First-principles data

formula & space group & system & experiment & functional & result \\
\hline
BaY2Se4 & No. 6 & - & BaY2Se4 (CaFe2O4 type, Pnma): density 5.17 g/cm³ (X-ray) & HSEsol & calculated minimum direct band gap 2.30 eV; ρ_calc 4.68 g/cm3; formation energy ΔE_cp relative to the most competing phases 62 meV/atom \\
Pb2ScNbO6 & No. 146 & - & Pb2ScNbO6 (alloy, Pm-3m): band gap 3.2 eV (optical absorption edge) & HSE06 & calculated minimum direct band gap 4.00 eV \\
P2Te3 & No. 4 & spin-restricted & - & r2SCAN+rVV10 & calculated minimum direct band gap 1.03 eV \\
chalcopyrite AgAlS2 & - & - & band gap 3.13 eV (chalcopyrite), density 3.94 g/cm³ (chalcopyrite) & HSE06 & calculated minimum direct band gap 3.15 eV; ρ_calc 3.86 g/cm3; formation energy ΔE_cp relative to the most competing phases -95 meV/atom \\
K2GeO3 & No. 36 & - & - & r2SCAN & calculated minimum direct band gap 3.89 eV \\
NbSiCl8 & No. 2 & - & - & HSE06 & calculated minimum direct band gap 2.20 eV \\
brucite-type Cd(OH)2 & - & - & - & HSE06 & calculated minimum direct band gap 3.84 eV \\
Y2CuGaTe4 & No. 160 & - & - & HSE06 & calculated minimum direct band gap 1.26 eV \\
BaAg2SiS4 & No. 121 & - & smallest direct gap 2.7 eV (powder, diffuse reflectance) & HSE06 & calculated minimum direct band gap 2.62 eV; ρ_calc 4.54 g/cm3; formation energy ΔE_cp relative to the most competing phases -36 meV/atom \\
AuTeI & No. 14 & - & optical gap 0.9 eV (approximate value, spectral reflectance) & HSE06 & calculated minimum direct band gap 1.45 eV \\
Mg3FeH6 & No. 194 & - & - & HSE06 & calculated minimum direct band gap 1.60 eV \\
ordered K0.5Na0.5AuO2 & No. 12 & - & - & HSE06 & calculated minimum direct band gap 3.42 eV \\
CsP & No. 19 & - & - & HSE06 & calculated minimum direct band gap 1.51 eV \\
NaV2O5F & No. 24 & - & - & HSE06 & calculated minimum direct band gap 3.15 eV \\
LaBiTe3 & No. 166 & - & - & HSE06 & calculated minimum direct band gap 1.23 eV \\
LiAlH4 & No. 88 & - & - & PBE & calculated minimum direct band gap 3.99 eV \\